Calculated properties

Within a learned potential, on a structure that the potential relaxed and DFT didn't, B2O3 (Cc) is found to have an equilibrium volume V_0 from ML force field relaxation only (no DFT relaxation) of 11.36 Å^3/atom, a MLIP formation energy (MLIP-relaxed structure, no DFT relaxation) of -2.644 eV per atom and a ML-potential decomposition energy (negative if stable, structure relaxed by the potential and not by DFT) of 43 meV per atom. As measured, B2O3 (P3121) has a volume of 9.05 Å³/atom (diffraction). As measured, B2O3 (phase not stated) has a formation enthalpy of -1273.5 kJ/mol (298.15 K).
Within r2SCAN+rVV10, with polar phonons by Feynman's polaron, LiSrP (P63/mmc) is found to have a hole large-polaron effective mass of 0.650 mₑ.
monoclinic Li2NiCoO4 (P2/c) was studied in r2SCAN+U, where its maximum atomic magnetic moment μ_max equals 0.99 Bohr magnetons, its saturation magnetization equals 0.00 T and its energy change from FM to the most stable non-FM ordering equals -5 meV per magnetic atom.
tetragonal BaCu2Sb2 (P4/nmm) was studied in r2SCAN+rVV10, where its net magnetic moment μ equals 0.00 Bohr magnetons per atom.